DFT results

Calculations on ZnSe (R3m) with DFT (r2SCAN) yield a mean atomic volume of 22.7 Å3/atom. Experiment gives ZnSe (F-43m) a volume of 22.76 Å³/atom (diffraction). With PET-OMAD-S (machine-learned potential), we obtain for Cd4K2RbCsAs4 (No. 12) a shear sound speed (polycrystalline) of 1.940 km/s and a Debye temperature from elastic wave velocities of 203.5 K. Calculations on Co4IrTi (No. 216) with rev-vdW-DF2 yield a magnetic moment per atom of 0.98 Bohr magnetons per atom. With r2SCAN+SOC, we obtain for GaIr3V2 (No. 123) a heat of formation of -0.53 eV/atom. With GFN1-xTB (tight binding), we obtain for wurtzite InP (P63mc) (-0.75% uniaxial strain along [1-100]) a softest optical mode frequency at q = 0 (negative if unstable) of 45.67 cm-1. Calculations on Zr3Sc3Ru2Pd4 (I4/mmm) with MACE-MPA-0 (machine-learned potential) (remark: without LO-TO splitting) yield a top zone-centre optical mode of 229 cm-1. With rVV10, we obtain for HfS3 (P21/m) (+1.8% shear strain between [100] and [010]) a softest optical mode frequency at q = 0 (negative if unstable) of 68.16 cm-1. With GW (G₀W₀@r2SCAN), we obtain for NbZr2ScO8 (No. 82) a calculated band gap of 4.92 eV. With DFT-PBEsol, we obtain for Ca3SeC3 (No. 187) a mean atomic volume of 18.5 Å3/atom. Calculations on NbHf2CN (No. 160) with SCAN yield a density of electronic states g(E) within roughly 0.2 eV on either side of the Fermi level of 0.225 states/eV per atom. With hybrid DFT (HSE06), we obtain for PdIrBaO6 (No. 149) (-1.6% biaxial strain in the (0001) plane) a maximum site-projected spin moment of 1.325 μ_B, a strain energy per atom of 5.362 meV/atom and an average in-plane stress (tensile positive) of -3.597 GPa. With DFT (r2SCAN), we obtain for ordered Mg0.5Cd0.5S (No. 160) a heat of formation of -1.22 eV/atom. Calculations on FeRuRhGe (F-43m) with SevenNet-0 (machine-learned potential) yield a softest optical mode frequency at q = 0 (negative if unstable) of 29.13 cm-1. With MS0, we obtain for RuNb2 (No. 164) (at 6 GPa) a density of electronic states g(E) within roughly 0.2 eV on either side of the Fermi level of 0.416 states/eV per atom. Calculations on WC-type ZrS (+2% biaxial strain in the (10-10) plane, other dimensions held) with rMS-RPBEl yield a density of electronic states g(E) within roughly 0.2 eV on either side of the Fermi level of 0.083 states/eV per atom, a strain energy per atom of 14.06 meV/atom and an average in-plane stress (tensile positive) of 6.238 GPa. With hybrid DFT (HSE06), we obtain for CuIr3 (No. 123) a Debye temperature from elastic wave velocities of 405.1 K. With r2SCAN+SOC, we obtain for Sn2GeSiAs4 (No. 121) a density of electronic states g(E) within roughly 0.2 eV on either side of the Fermi level of 0.360 states/eV per atom. With DFT-PBEsol, we obtain for HfMgO3 (No. 161) a density of 7.349 g/cm³, a ⟨d_NN⟩ of 2.032 Å, a lattice constant a of 5.263 Å, a c-axis lattice parameter of 14.18 Å and a mean distance between the magnesium site and the 6 closest atoms of 2.126 Å. With DFT-PBEsol, we obtain for SbBN2 (No. 115) (on the lattice of AlBN2) a density of electronic states g(E) within roughly 0.2 eV on either side of the Fermi level of 0.377 states/eV per atom and a mean Fermi velocity ⟨v_F⟩ of 4.010 10⁵ m/s. Calculations on PtCu5 (P-62m) with DFT (r2SCAN) yield an out-of-plane (c-axis) ρλ product of 9.516 10⁻¹⁶ Ω m². With DFT-PBEsol, we obtain for MgTe2 (Pnnm) a bulk modulus K of 41 GPa. Calculations on AgScO2 (No. 194) with DFT-PBEsol yield an electron band mass of 0.58 m0. With DFT (r2SCAN), we obtain for YScAl2O6 (R-3) a density of 4.020 g/cm³, a ⟨d_NN⟩ of 1.924 Å, a lattice constant a of 5.214 Å, a c-axis lattice parameter of 14.94 Å, an average distance d_avg from Sc to the 6 nearest atoms of 2.122 Å and an average distance d_avg from Al to the 6 nearest atoms of 1.966 Å. Calculations on ZnGe4O9 (No. 5) with DFT (r2SCAN) yield a heat of formation of -1.66 eV/atom.